Calculated properties

- MgGeO2 (001) surface [Pnma, No. 62], 15.1-Å-thick slab: r2SCAN γ_surf 0.5 J/m^2
- LaCrGe3 [P6_3/mmc, No. 194], Mn_Cr center, Mn doping level: 25%: r2SCAN DOS near EF (about ±0.4 eV) 0.363 states/eV per atom, spin polarization ratio near the Fermi energy 17.90 %, total magnetization of the cell 9.834 Bohr magnetons, maximum local spin moment 3.420 Bohr magnetons
- GaAs: PBEsol mean atomic volume 23 Å^3/atom [experiment: volume 22.59 Å³/atom (diffraction)]
- Cu2SeBr [R3m, No. 160], Cl_Br center, 1 in every 7 substituted: PBEsol a-axis length 3.840 Å, unit-cell edge length c 19.47 Å, average of the 4 shortest interatomic distances from the doping site 2.357 Å, ΔV_atom/V_atom -1.044 %